Within DFT (r2SCAN), the (0001) surface of CaRh3Te6 (space group P-31m) is found to have a surface energy of 0.38 J/m2.
Within DFT (PBEsol), Zr5In4 (space group I4/mmm, no. 139) is found to have a net magnetic moment of 0.00 μB/atom.
Y3BiO6 (space group Ia-3) was studied in DFT (PBEsol), where its calculated least direct gap equals 2.49 eV.
Within DFT (LDA), the (001) face of SmRu2Si2 (space group I4/mmm, no. 139) is found to have a surface energy of 1.76 J/m2.
Within G0W0@r2SCAN (with r2SCAN's spin-orbit coupling added), Sr4As2O (space group I4/mmm, no. 139) is found to have a calculated least direct gap by G0W0 with spin-orbit coupling of 2.40 eV and a calculated excess of the least direct gap over the band gap by G0W0 with spin-orbit coupling of 0.06 eV.
BaSr3Ti4O12 (space group I4mm, no. 107) was studied in hybrid DFT (HSE06), where its formation energy equals -3.26 eV/atom.
MnRh2ZnSb (space group P3m1, no. 156) was studied in DFT (r2SCAN) (remark: the magnetic order is undecided), where its largest atomic moment equals 3.98 μB, its magnetisation equals 0.56 T, its size of the spin polarisation at Fermi level equals 7 % and its lead of parallel spins over the best other order equals 3 meV per magnetic atom.
Within r2SCAN+rVV10, BaCu2TiS4 (space group Ama2, no. 40) is found to have a density of 4.22 g/cm³ and a cohesive energy of 4.83 eV/atom.
Within DFT (r2SCAN), La2Ir (space group Fm-3m) is found to have a formation energy of -0.64 eV/atom.
Within DFT (r2SCAN), NaRh3Ga2 (space group P-3m1, no. 164) is found to have a shear modulus of 73 GPa and a Young's modulus of 189 GPa.
Within DFT (r2SCAN), magnesium silicon phosphide (space group Pmc2_1, no. 26) is found to have a volume of 20.9 Å³/atom. Experimentally, MgSiP2 (I-42d) has a volume of 20.65 Å³/atom (diffraction).
GaTi4Ge3Te4 (space group P-42m, no. 111) was studied in DFT (r2SCAN), where its bulk modulus equals 70 GPa.
Sr2AlO3I (space group P4/nmm, no. 129) was studied in r2SCAN+rVV10, where its volume equals 17.5 Å³/atom.
Within RPBE, the (001) face of TaMoN (space group P4/nmm, no. 129) (slab: large) is found to have an adsorption energy of H by RPBE of -0.28 eV.
Within DFT (r2SCAN), CsLaAu2As2 (space group P6_3/mmc, no. 194) is found to have a shear modulus of 27 GPa and a Young's modulus of 68 GPa.
Within r2SCAN+rVV10, Cs2HgSe (space group Fm-3m) is found to have a volume of 38.4 Å³/atom.
Within DFT (r2SCAN), the (10-110) face of Nd5NSe4 (space group R-3m, no. 166) is found to have an adsorption energy of whole NH3 in r2SCAN of -0.83 eV.
Within hybrid DFT (HSE06), HgZn6O7 (space group R3) is found to have a calculated least direct gap of 1.62 eV, a density of 6.64 g/cm³ and an energy above competing phases of 46 meV/atom.
Within G0W0@r2SCAN, K5Pt2H2S4O12ICl4 (space group Cm, no. 8) (start: r²SCAN) is found to have a least direct gap by G0W0 from r2SCAN of 2.83 eV and an excess of the least direct gap over the band gap by G0W0 from r2SCAN of 0.00 eV.
Within r2SCAN+rVV10, a neutral Te vacancy in Sr3MgCdSb2Te2 (space group R3m) (Te-rich) is found to have a formation energy of 4.67 eV.
Within hybrid DFT (HSE06), Ba2SF2 (space group P-3m1, no. 164) is found to have a calculated band gap of 4.44 eV.
Within DFT (r2SCAN), Re5Al8 (space group I4/m) is found to have a volume of 14.3 Å³/atom.
CuHg2InSe4 (space group Cm, no. 8) was studied in r2SCAN+rVV10, where its shear modulus equals 16 GPa and its Young's modulus equals 44 GPa.
Within hybrid DFT (HSE06), RbInTeSe (space group R3m, no. 160) is found to have a calculated band gap of 1.22 eV.
Within the study of doping limits (r2SCAN, against HSE06's band edges), RbMgAlP2 (space group P2/c) is found to have a p-type doping limit above the valence-band top of 0.68 eV, a n-type doping limit below the conduction-band bottom of 0.25 eV and a lower doping limit of 0.25 eV.
Within DFT (r2SCAN), Sn(TeO3)2 (space group Pa-3) is found to have a bulk modulus of 32 GPa.
Within DFT (r2SCAN), Li2NbNi9Zn4Sb2 (space group I4/mmm, no. 139) is found to have a density of 7.92 g/cm³, an energy above competing phases of 54 meV/atom, a cohesive energy of 3.75 eV/atom and a states at Fermi level of 0.46 per eV per atom.
Within DFT (r2SCAN), Ti2Ge3Si (space group Pmma) is found to have a formation energy of -0.43 eV/atom.
The (100) surface of Mo25As19 (space group Cm) was studied in DFT (r2SCAN), where its surface energy equals 1.32 J/m2.
Within DFT (r2SCAN), the (10-10) face of palladium(II) selenide (space group P6_3/mmc, no. 194) is found to have a surface energy of 0.53 J/m2.
Within r2SCAN+rVV10, BaLa3Sb2 (space group P4/nmm) (remark: the magnetic order is undecided) is found to have a net magnetic moment of 0.36 μB/atom.
KAc3GeTe3 (space group R3m) was studied in r2SCAN+rVV10, where its volume equals 38.6 Å³/atom.